When CuBS2 (space group Pmc21) is calculated with r2SCAN, the calculated E_g^dir is 1.68 eV. Experimentally, CuBS2 (I-42d) has an optical gap of 3.61 eV (at an unstated temperature, by diffuse reflectance, on a powder).

We ran HSE06 on ordered Hf0.5Zr0.5O2 (space group P-1) and found that its calculated E_g^dir is 5.44 eV and its calculated band gap with SOC is 5.38 eV.